Simulation summary

According to DFT (PBEsol), monoclinic Ni3Sb4 (space group C2/m) (under 7.5 GPa pressure) has a volume of 17.2 Å³/atom.

At the BEEF-vdW level, trigonal ZrHfSnTe6 (space group P3m1) shows a volume of 33.4 Å³/atom.

According to GFN1-xTB (tight binding), orthorhombic GaB3N4 (space group Imm2) (under 6 GPa pressure) has a volume of 9.4 Å³/atom.

According to r2SCAN+rVV10, rhombohedral ScInGaCoO6 (space group R3) has a volume of 10.5 Å³/atom.

At the r2SCAN+rVV10 level, GaB2N2Sb (space group Fmm2) shows a volume of 13.8 Å³/atom.

According to MACE-MPA-0+D3(BJ) (machine-learned potential), rhombohedral AsAl2CNO (space group R-3m) has a volume of 11.4 Å³/atom.

At the DFT (PBEsol) level, Ta6V2Pd (space group Immm) shows a volume of 16.3 Å³/atom.

According to PET-OMat-S+D3(BJ) (machine-learned potential), rhombohedral Na2LiCu3C6 (space group R32) has a volume of 17.3 Å³/atom.

At the DFT-LDA level, tetragonal Nb5Mo3 (space group P4/mmm) (under 20 GPa pressure) shows a volume of 15.3 Å³/atom.

When unstrained MoB2 (P6/mmm) is measured, the volume is 8.27 Å³/atom (diffraction). According to DFT (r2SCAN), alpha-molybdenum diboride (space group P6/mmm) ((11-20) in-plane biaxial strain of -3%) has a volume of 8.4 Å³/atom.

According to SevenNet-l3i5 (machine-learned potential), monoclinic Ta8Nb3 (space group C2/m) ((001) in-plane biaxial strain of -1%) has a volume of 18.3 Å³/atom.

At the DFT (r2SCAN) level, rhombohedral Y3C (space group R-3m) (under 1.5 GPa pressure) shows a volume of 25.1 Å³/atom.

According to r2SCAN+SOC, tetragonal SrZnBiF (space group P4/nmm) has a volume of 22.8 Å³/atom.

According to DFT (PBEsol), orthorhombic Co3Pd4Ni (space group Pmm2) (+1% [010] uniaxial strain) has a volume of 12.8 Å³/atom.

As measured, C18H10Br2N2O4 (P21/c) at ambient pressure has a volume of 11.17 Å³/atom (298 K, diffraction). At the HSE06+D3(BJ) level, monoclinic C18H10Br2N2O4 (space group P2_1/c) (under 0.5 GPa pressure) shows a volume of 11.1 Å³/atom.

At the MACE-MPA-0 (machine-learned potential) level, orthorhombic Ba2GeO4 (dibarium germanate) (space group Ama2) shows a volume of 18.7 Å³/atom.